DFT results

* ordered In0.5Ga0.5S0.125Se0.875 [P3m1]: PBE+D3(BJ) calculated direct gap Eg,dir 0.435 eV
* cubic indium nitride: PBE+D3 atomic volume 15.7 Å^3/atom; vs lab value: InN (P63mc): volume = 15.39 Å³/atom (diffraction)
* palladium [Fm-3m]: PBEsol atomic volume 14.6 Å^3/atom; vs lab value: volume = 14.75 Å³/atom (diffraction)
* GaAl3B4N8 [Pmm2]: PBE+D3(BJ) cell parameter a 2.811 Å, unit cell dimension b 6.095 Å, lattice constant c 10.03 Å, crystal density 2.958 g/cm^3, average distance from each atom to its closest neighbor 1.577 Å
* Ru2Pt [P-3m1]: LAK density of states within about 0.2 eV of the Fermi energy 0.994 states/eV per atom, Fermi velocity averaged over the Fermi surface 5.470 10⁵ m/s
* SnO [Fm-3m]: r2SCAN+SOC (remark: doubtful: it includes the strain energy of another functional's geometry) ΔE relative to P4/nmm 613.0 meV atom⁻¹
* scandium aluminate [R-3]: SevenNet-0 (machine-learned potential) K0 193 GPa; vs lab value: ScAlO3 (orthorhombic perovskite, Pnma): bulk modulus = 232 GPa (298 K)
* ordered Ge0.25Si0.75O2 [Pmmm], -0.5% [001] uniaxial strain: PBE hole eff. mass (directional harmonic avg.) 1.311 m_e, energy relative to the unstrained structure 0.310 meV atom⁻¹, uniaxial tensile stress (negative in compression) -2.304 GPa
* ZrSnS3Se [P3m1], under biaxial strain of +1.5% in the (0001) plane, other dimensions fixed: HSE06@PBE calculated energy band gap 1.38 eV
* PdNi2 [C2/c], +1.6% equibiaxial strain in (010): EAM (force field) energy relative to the unstrained structure 4.788 meV atom⁻¹, average in-plane stress (σxx + σyy)/2 (tensile > 0) 3.753 GPa
* VTiTaC3 [I4mm], -1.6% equibiaxial strain in (001): PET-OMat-S (machine-learned potential) atomic volume 10.0 Å^3/atom
* VCrSe2 [C2/m], +2% biaxial strain in the (001) plane, other dimensions held: PBEsol density of states within about 0.4 eV of the Fermi energy 0.676 states/eV per atom, highest spin moment of any atom 3.731 μ_B